DFT results

Td-tungsten ditelluride, two-dimensional (2D) nanosheet, 2 layers thick
functional: PBE+D3(BJ)
remark: doubtful: the result may have an error that comes from the set-up or the analysis
workfunction: 4.39 eV
expt.: WTe2 (Pmn21): work function 4.9 eV ((001) face, laser ARPES)

(100) tetragonal YPt₂Ga₂ surface (space group I4/mmm), d_slab = 8.3 Å
functional: GGA-PBE
workfunction: 4.15 eV

HfSn, (11-20)-oriented slab, ~8 Å thick
functional: LDA
workfunction: 3.92 eV

1T-TiSSe, two-dimensional (2D) nanosheet, 3 layers thick
functional: rVV10
workfunction: 5.58 eV

(100) tetragonal NaMnP surface (space group P4/nmm), d_slab = 7.5 Å
functional: GGA-PBE
workfunction: 3.30 eV

(100) orthorhombic Ru₂CuAl surface (space group Pmn2₁), d_slab = 4.3 Å
functional: GGA-PBEsol
workfunction: 4.83 eV

(110) tetragonal Ta₂NbC₃ surface (space group I4/mmm), d_slab = 8.9 Å
functional: PW91
workfunction: 3.43 eV

(001) rock-salt hafnium nitride surface (space group Fm-3m), d_slab = 9.1 Å
functional: GGA-PBE
workfunction: 2.27 eV
expt.: HfN (Fm-3m): work function 3.7 eV

(11-20) rhombohedral HfNbW₂C₃ surface (space group R3m), d_slab = 6.3 Å
functional: GGA-PBE
workfunction: 3.77 eV

(11-20) trigonal Cu₂AsBr surface (space group P3m1), d_slab = 8.9 Å
functional: PBEsol+SOC
workfunction: 4.97 eV

(11-20) hexagonal SrAlGe surface (space group P-6m2), d_slab = 4.3 Å
functional: GGA-PBE
workfunction: 3.42 eV

(100) tetragonal MoGeSi surface (space group I4mm), d_slab = 9.8 Å
functional: GGA-PBEsol
workfunction: 4.75 eV

TaMoS₄, two-dimensional (2D) nanosheet
functional: GGA-PBEsol
workfunction: 5.94 eV

(001) Cu2Sb-type dimanganese arsenide surface, d_slab = 6.3 Å
functional: r²SCAN
workfunction: 3.74 eV

(11-20) WC-type niobium nitride surface (space group P-6m2), d_slab = 8.8 Å
functional: rVV10
workfunction: 4.40 eV
expt.: NbN (phase not stated): work function 3.92 eV

(110) tetragonal TaVRu₂ surface (space group P4/mmm), d_slab = 10.3 Å
functional: rSCAN
workfunction: 4.77 eV